First-principles data

Task: estimate the r²SCAN+rVV10 result for Cs2Te2S in P21.
Answer: crystal density 4.55 g/cm³, formation energy with respect to competing phases 20 meV atom⁻¹ and cohesive energy Ec 2.89 eV atom⁻¹

Q: What does HSE06 give for ZrTiO4 in Pnc2?
A: The calculated band gap is 4.8 eV.
Experiment gives ZrTiO4 (alloy, Pbcn) a band gap of 3.65 eV (diffuse reflectance at room temperature).

Q: What does r²SCAN+rVV10 give for defect chalcopyrite ZnGa2Te4 in I-4?
A: The calculated smallest direct gap is 1.59 eV.
Experiment gives ZnGa2Te4 (I-4) a band gap of 1.35 eV (defect chalcopyrite, 298 K, structure uncertain).

Q: What does a relaxation time of 10 fs in r²SCAN with spin-orbit coupling give for KAuTe in Cmcm (temperature: 600, doping: 20)?
A: The n-type PF_max (600 K, τ = 10 fs) is 16.5 μW/(cm K²) and the power factor S²σ at optimal hole doping at 600 K for a relaxation time of 10 fs is 27.1 μW/(cm K²).

Task: estimate the r²SCAN result for delafossite LuAgO2.
Answer: ΔHf -2.5 eV atom⁻¹

Q: What does r²SCAN+rVV10, for the best-conducting or the mean polarisation give for WTe in P6_3/m?
A: The energy of the first plasmon for the polarisation of highest conductivity or averaged over polarisations is 19.98 eV.

Task: estimate the r²SCAN result for K2Na(IO3)3 in P3c1.
Answer: crystal density 3.99 g/cm³, formation energy with respect to competing phases 17 meV atom⁻¹ and cohesive energy Ec 3.11 eV atom⁻¹

Task: estimate the r²SCAN result for CaMgAl4 in F-43m.
Answer: solar absorptance of a flat surface 25 %, plasmonic quality factor −ε1/ε2 at 300 nm 1.58, reflectance (300 nm) 72 %, visible light transmittance of a film 10 nm thick 15 % and absolute reflectance anisotropy between polarizations at 300 nm 0 points